{"compound": "Pd2CaSrSi2", "space_group": "P4mm", "method": "PET-OMat-S (machine-learned potential)", "lowest zone-center optical phonon frequency (negative if imaginary) [cm-1]": 87.60}
{"compound": "Sc2AsTe", "space_group": "R3m", "method": "HSE", "remark": "doubtful: it includes the strain energy of another functional's geometry", "E_f [eV atom⁻¹]": -1.48}
{"compound": "Al4PtCo5La2", "space_group": "Cmmm", "method": "r²SCAN", "remark": "doubtful", "E_f [eV atom⁻¹]": -0.40}
{"compound": "InGa2Al2P5", "space_group": "I-4m2", "method": "GFN1-xTB (tight binding)", "isotropic shear modulus μ (Hill approximation) [GPa]": 35.67, "Hill Young's modulus EH [GPa]": 91.71, "elastic constant C11 [GPa]": 124.6, "elastic constant C12 [GPa]": 33.28, "elastic constant C13 [GPa]": 55.97, "elastic constant C33 [GPa]": 102.2}
{"compound": "InLaF6", "space_group": "Fm-3m", "method": "vdW-DF3-opt1", "incompressibility [GPa]": 75}
{"compound": "Zr3Cd2O8", "space_group": "C2/m", "method": "r2SCAN+D3(BJ)-ATM", "relative permittivity εr (electronic contribution, averaged over directions)": 4.153, "orientationally averaged refractive index in the long-wavelength limit": 2.038}
{"compound": "NiCoScHf", "space_group": "Amm2", "method": "HSE", "remark": "without LO-TO splitting", "highest-frequency Γ mode without LO–TO splitting [cm-1]": 244}
{"compound": "Al3P2As", "space_group": "P3m1", "system": "ε_biax = +2.25% in the (0001) plane", "method": "ωB97X", "calculated Eg (direct) [eV]": 7.412}
{"compound": "Sn2S2SeTe", "space_group": "P3m1", "method": "rVV10", "density of states within about 0.2 eV of the Fermi energy [states/eV per atom]": 0.322, "isotropic shear modulus μ (Hill approximation) [GPa]": 13.13, "Hill Young's modulus EH [GPa]": 34.66, "elastic constant C11 [GPa]": 73.78, "elastic constant C12 [GPa]": 30.43, "elastic constant C13 [GPa]": 19.20}
{"compound": "ScBaLiSb2", "space_group": "I-4m2", "method": "r²SCAN", "E_f [eV atom⁻¹]": -1.10}
{"compound": "HgF2", "space_group": "Fm-3m", "method": "PET-MAD-S 1.6 (machine-learned potential)", "V/N [Å³/atom]": 14.2, "measured": "volume 14.17 Å³/atom (diffraction)"}
{"compound": "Sn2Au", "space_group": "Fm-3m", "method": "LDA", "E_f [eV atom⁻¹]": -0.14, "measured": "Sn2Au (ε, Pbca): formation enthalpy -42.43 kJ/mol (273 K)"}
{"compound": "AuBr3", "space_group": "P-1", "system": "at 3 GPa", "method": "HSE06+D3", "calculated Eg (direct) [eV]": 1.671}
{"compound": "1T-TiTe2", "space_group": "P-3m1", "system": "under +4.5% shear between [1-100] and [11-20]", "method": "r2SCAN+D3(BJ)", "lowest zone-center optical phonon frequency (negative if imaginary) [cm-1]": 102.5}
{"compound": "InAl3N3As", "space_group": "Pm", "system": "at 16 GPa", "method": "GGA-PBEsol", "lowest zone-center optical phonon frequency (negative if imaginary) [cm-1]": 63.02}
{"compound": "SO2", "space_group": "P212121", "system": "+3% shear strain between [001] and [010]", "method": "r2SCAN+D4", "E(ε) − E(0) [meV per atom]": 0.431, "shear stress [GPa]": 0.268}
{"compound": "TaLa2NaO6", "space_group": "P21/c", "system": "under +1.5% shear between [010] and [100]", "method": "HSE", "average nearest-neighbor distance ⟨dNN⟩ [angstrom]": 2.096, "shortest bond length from Na to its first coordination sphere [angstrom]": 2.309, "maximum first-shell bond length around sodium [angstrom]": 2.412}
{"compound": "Mg4Cu4As3P", "space_group": "I4mm", "method": "GGA-PBEsol", "V/N [Å³/atom]": 15.9}
{"compound": "LaAcCs2S4", "space_group": "P2/m", "method": "PET-MAD-S 1.6 (machine-learned potential)", "V/N [Å³/atom]": 33.4}
{"compound": "CuAgZr", "space_group": "P-6m2", "method": "r²SCAN", "bulk resistivity at room temperature [uOhm cm]": 32.6}
{"compound": "Fe4Al3", "space_group": "I4/mmm", "method": "LDA", "density of states within about 0.2 eV of the Fermi energy [states/eV per atom]": 0.536, "spin polarization near the Fermi level [%]": -10.37, "maximum site-projected spin moment [μ_B]": 2.382}
{"compound": "MgB2GeO6", "space_group": "R-3", "method": "GGA-PBEsol", "static k value": 8.8}
{"compound": "InCuNiHf", "space_group": "F-43m", "method": "PET-OMat-S (machine-learned potential)", "longitudinal acoustic velocity (polycrystalline average) [km/s]": 4.281, "speed of sound (shear waves, polycrystal) [km/s]": 2.154, "Debye temperature ΘD from the average sound velocity [K]": 286.6}
{"compound": "InSe", "space_group": "Pnnm", "method": "GGA-PBEsol", "remark": "doubtful: it relaxed to a cell whose proportions differ from the given one's by over 8%", "Debye temperature ΘD from the average sound velocity [K]": 198.1, "measured": "InSe (hexagonal): Debye temperature 190 K"}
{"compound": "SrBaSb2As2", "space_group": "Pm", "method": "MACE-MPA-0 (machine-learned potential)", "remark": "without LO-TO splitting", "highest-frequency Γ mode without LO–TO splitting [cm-1]": 143}
{"compound": "Ga5AlAs6", "space_group": "P31m", "method": "HSEsol", "calculated Eg (direct) [eV]": 1.376}
{"compound": "Al2In", "space_group": "C2/m", "method": "PET-OMat-S (machine-learned potential)", "V/N [Å³/atom]": 20.6}
{"compound": "Sn2Ge3SiN8", "space_group": "R3m", "system": "ε = +1.5% along [0001], all other strain components zero", "method": "GGA-PBEsol", "E(ε) − E(0) [meV per atom]": 3.214, "longitudinal stress in uniaxial tension (+) or compression (−) [GPa]": 6.208}
{"compound": "CdKSbBrCl5", "space_group": "P1", "method": "SG4", "calculated Eg (direct) [eV]": 3.335}
{"compound": "ZnAu6Mo", "space_group": "P4/mmm", "method": "GGA-PBEsol", "speed of sound (shear waves, polycrystal) [km/s]": 1.145, "Debye temperature ΘD from the average sound velocity [K]": 151.8}
{"compound": "V3NbIr4", "space_group": "I4/mmm", "method": "GGA-PBEsol", "E_f [eV atom⁻¹]": -0.48}
{"compound": "Sc3Co2Ga", "space_group": "P4/mmm", "method": "HSE03", "density of states within about 0.2 eV of the Fermi energy [states/eV per atom]": 0.374, "maximum site-projected spin moment [μ_B]": 1.656}